PET-MAD-S 1.6+D3(BJ) (machine-learned potential) gives ZnGa2Se2Te2 (space group P1) a volume of 26.8 Å³ per atom. HSE06 hybrid DFT gives Ag2CuSbS4 (space group I-4) a volume of 22.8 Å³ per atom. PET-OMat-S (machine-learned potential) gives the Ta-Ir-Ga compound TaIr2Ga (space group I4/mmm) an elastic constant C44 of 77.27 GPa, a Poisson's ratio (Hill average) of 0.364, a longitudinal speed of sound in a polycrystal of 4.490 km/s, a transverse speed of sound in a polycrystal of 2.078 km/s and an elastic Debye temperature of 280.5 K. In the lab, unstrained La2O3 (P-3m1) shows a highest zone-centre phonon of 408 cm⁻¹ (single crystal, Raman spectroscopy). r2SCAN meta-GGA predicts that A-La2O3 (uniaxial strain ε = +2% along [1-100]) (remark: without LO-TO splitting) has a highest zone-center phonon frequency of 443 cm⁻¹. DFT (PBEsol) gives the Ti-Ta-Ni compound TiTaNi (space group Fmmm) a density of states within about 0.2 eV of the Fermi level of 1.046 states/eV per atom, a shear modulus (Hill average) of 54.99 GPa, a Young's modulus (Hill average) of 150.6 GPa, a Drude plasma energy (mean over directions) of 3.436 eV, a resistivity times mean free path, ρλ (mean over directions) of 11.55 10⁻¹⁶ Ω m² and a Poisson's ratio (Hill average) of 0.369. MACE-MPA-0 (machine-learned potential) gives orthorhombic MgSiN2 (uniaxial strain ε = +1.2% along [100]) a volume of 10.9 Å³ per atom. DD-r2SCANH gives cesium palladium platinum selenide (Cs2Pd2PtSe4) (space group Fmmm) a calculated band gap of 2.13 eV. SCAN+rVV10 predicts that scandium oxide (Sc6O) (space group P-31m) (external pressure of 1.5 GPa) has a volume of 20.4 Å³ per atom. DFT (PBEsol) gives NaRbK2OI2 (space group I4mm) a lowest optical phonon at the zone centre (negative if imaginary) of 23.04 cm⁻¹. r2SCAN+D3(BJ) predicts that Bi2S2Te (space group C2/m) (uniaxial strain ε = +1.5% along [100]) has an energy relative to the unstrained cell of 1.175 meV/atom and a uniaxial stress, positive in tension of 0.885 GPa. HISS gives the Ba-Ag-Cu compound Ba2AgCu (space group R3m) a density of states within about 0.2 eV of the Fermi level of 0.603 states/eV per atom and a mean Fermi velocity of 4.409 10⁵ m/s. r2SCAN meta-GGA predicts that CdSiPBi (space group I2_12_12_1) has a density of 5.918 g/cm³, a mean distance to the nearest neighbour of 2.474 Å, a lattice constant a of 5.875 Å, a lattice constant b of 6.255 Å, a lattice constant c of 11.62 Å and a mean distance from Si to its 2 nearest neighbours of 2.300 Å.